At the HSEsol level, a sheet of HfS2 (+1% uniaxial strain along a shortest lattice vector) shows an electron affinity of 4.95 eV.
According to PBEsol, ScCu3In2O6 (C2/m, no. 12) ((001) in-plane biaxial strain of +1.6%, no out-of-plane cell relaxation) has a ⟨dNN⟩ of 1.920 Å, a minimum distance from O to its nearest neighbors of 1.830 Å and a longest O bond length in the first coordination shell of 1.831 Å.
At the LDA level, TeSe (P3221) (+1.6% biaxial strain in the (0001) plane, other dimensions held) shows an E(ε) − E(0) of 3.122 meV/atom and an avg. in-plane stress (+ = tension) of 1.079 GPa.
According to PBEsol, FePdCo2 (I4/mmm) (-1.2% biaxial strain in the (001) plane) has a net magnetization of 1.63 μB per atom.
According to GW (G0W0 from PBE), Ca2OsH6 (Fm-3m) has a computed Eg (direct) of 4.249 eV.
At the LAK level, MgSiO3 (Cm, no. 8) shows an average volume per atom of 10.3 Å³/atom. Experiment gives MgSiO3 (Pbca) a volume of 10.43 Å³/atom (diffraction).
According to PBEsol, ordered MgGa0.5Al1.5O4 (Cm, no. 8) (ε_[010] = +0.75%, uniaxial) has an average volume per atom of 10.1 Å³/atom.
At the PBEsol level, Zn2Al3 (C2/m, no. 12) shows a minimum distance from Al to its nearest neighbors of 2.778 Å and a longest Al bond length in the first coordination shell of 2.839 Å.
According to PBEsol, ordered Hf0.75Zr0.25O2 (Amm2, no. 38) (ε_[100] = -0.8%, uniaxial) has an a-axis lattice constant of 3.544 Å, a b lattice parameter of 7.177 Å, a unit-cell edge length c of 10.30 Å, a mass density of 9.565 g/cm³, a ⟨dNN⟩ of 2.070 Å and a minimum distance from Zr to its nearest neighbors of 2.068 Å.
At the revPBE level, InBN2 (P-4m2, no. 115) shows an elastic stiffness constant C13 of 129.9 GPa, an elastic stiffness constant C33 of 378.3 GPa, an elastic stiffness constant C44 of 104.7 GPa, a Poisson's ratio (Voigt–Reuss–Hill average) of 0.270, a longitudinal wave velocity of the polycrystalline aggregate of 7.351 km s⁻¹ and a polycrystalline shear wave velocity of 4.126 km s⁻¹.
At the PBE+D3(BJ) level, ordered CuIn0.5Al0.5S2 (I-4, no. 82) (-1% equibiaxial strain in (001)) shows an average volume per atom of 19.6 Å³/atom.
According to LDA, an ultrathin sheet of SnPtSe4 (ε_biax = -1% in plane) has an electron affinity of 4.87 eV.
At the PBEsol level, PtCu4 (Immm, no. 71) (+1.6% equibiaxial strain in (001)) shows an a-axis lattice constant of 2.707 Å, a b lattice parameter of 3.577 Å, a unit-cell edge length c of 12.79 Å, a mass density of 12.05 g/cm³, a ⟨dNN⟩ of 2.489 Å and a minimum distance from Pt to its nearest neighbors of 2.588 Å.
According to PET-OMat-S (machine-learned potential), LaMn4Al8 (I4/mmm, no. 139) has an average volume per atom of 15.4 Å³/atom.
According to PBEsol, delafossite ScCuO2 (R-3m) has an electron band mass of 0.66 m₀.
At the SevenNet-l3i5 (machine-learned potential) level, ZrMoN2 (P-3m1, no. 164) shows an elastic stiffness constant C44 of 110.3 GPa.
According to HSEsol, h-BN ([1-100] axis strained by -2.4%, remaining dimensions unchanged) has a computed band gap of 4.86 eV. Experimentally, unstrained BN (hexagonal, P63/mmc) has a band gap of 5.96 eV (indirect).
At the optB88-vdW level, PdHg2Zn (Pmm2, no. 25) (-1.5% equibiaxial strain in (001)) shows an average volume per atom of 19.2 Å³/atom.
According to PBEsol, NaAuBr2 (R-3m, no. 166) (at the lattice parameters of AgAuBr2) (remark: doubtful) has a hole effective mass (harmonic mean over directions) of 0.984 m₀.
According to HSE06@PBE, Zn6S3SeTe2 (P3m1) has a computed Eg (direct) of 0.945 eV.
At the PET-MAD-S 1.6 (machine-learned potential) level, Pb2SnSe2Te (I4mm, no. 107) (ε_[100] = -2.25%, uniaxial) shows an average volume per atom of 31.2 Å³/atom.
At the PBEsol level, zircon-type ScPO4 (I41/amd, no. 141) (-1% equibiaxial strain in (001)) shows a hole effective mass (harmonic mean over directions) of 2.255 m₀, an E(ε) − E(0) of 1.995 meV/atom and an avg. in-plane stress (+ = tension) of -2.824 GPa.
According to PBE, orthorhombic MgSiN2 (Pna21) has a longest N bond length in the first coordination shell of 1.771 Å.
According to MACE-MPA-0 (machine-learned potential), MgZnO2 (P-3m1) has an enthalpy of formation of -2.13 eV atom⁻¹.
According to PBE, BiFeS3 (R3m, no. 160) (remark: doubtful) has a net magnetization of 0.54 μB per atom.
At the PBE level, PbRuO3 (Imma, no. 74) shows a net magnetization of 0.32 μB per atom.
According to PBEsol, K4Sb3 (Cmcm) has a DOS near EF (about ±0.4 eV) of 0.342 states/eV per atom.
At the non-SCC DFTB (tight binding) level, alpha-cristobalite SiO2 (P41212, no. 92) (at 8 GPa) shows an average volume per atom of 10.0 Å³/atom. Experimentally, SiO2 (P41212) at ambient pressure has a volume of 14.27 Å³/atom (296 K, diffraction).
According to rev-vdW-DF2, WNbSe2Te2 (P3m1) has a mass density of 8.106 g/cm³, a ⟨dNN⟩ of 2.644 Å, an a-axis lattice constant of 3.488 Å, a unit-cell edge length c of 13.41 Å and a mean distance between the niobium site and the 6 closest atoms of 2.694 Å.
At the r²SCAN+D3(BJ) level, B3P2As (I-4m2, no. 119) (ε_[100] = +0.5%, uniaxial) shows an average volume per atom of 12.2 Å³/atom.
At the MACE-MPA-0 (machine-learned potential) level, RuNiAl2 (P4/mmm, no. 123) (+1.6% equibiaxial strain in (001)) shows an average volume per atom of 13.2 Å³/atom.
According to MACE-MPA-0 (machine-learned potential), LaScO3 (P3m1) (remark: without LO-TO splitting) has a highest-frequency Γ mode without LO–TO splitting of 621 1/cm.